{"formula": "tetragonal ordered Hf0.75Ti0.25C", "sg": "#139", "xc": "r2SCAN+SOC", "average volume per atom [Å^3/atom]": 12}
{"formula": "orthorhombic indium(III) arsenate", "sg": "#20", "xc": "r2SCAN+D3(BJ)-ATM", "average volume per atom [Å^3/atom]": 14}
{"formula": "tetragonal Na2Mg2SbAs", "sg": "#129", "case": "(2+2) SL", "xc": "BEEF-vdW", "average volume per atom [Å^3/atom]": 26}
{"formula": "monoclinic Ca4LaYN4", "sg": "#10", "xc": "r2SCAN meta-GGA", "average volume per atom [Å^3/atom]": 21}
{"formula": "Zr2PdSb3", "sg": "P-4m2", "xc": "r2SCAN+SOC", "average volume per atom [Å^3/atom]": 23}
{"formula": "orthorhombic YNiB2", "sg": "#38", "xc": "DFT (PBEsol)", "average volume per atom [Å^3/atom]": 13}
{"formula": "tetragonal silver zinc tin sulfide", "sg": "#121", "case": "(001) plane strained biaxially by +1.5%", "xc": "DFT (PBEsol)", "average volume per atom [Å^3/atom]": 22}
{"formula": "zinc-blende ZnS", "case": "(110) plane strained biaxially by +1.6%", "xc": "r2SCAN meta-GGA", "average volume per atom [Å^3/atom]": 20, "lab value": "unstrained ZnS (F-43m): volume 19.78 Å³/atom (diffraction)"}